{"compound": "Ta3Ru4Cu2", "space_group": "I4/mmm", "system": "(001) surface", "method": "DFT-r2SCAN", "E_vac − E_F [eV]": 4.51}
{"compound": "Cu4Ga3AlTe8", "space_group": "C2", "method": "DFT-HSE06", "calculated E_g [eV]": 1.47, "experimental value": "CuAl0.25Ga0.75Te2 (alloy, I-42d): band gap = 1.34 eV (nanostructure)"}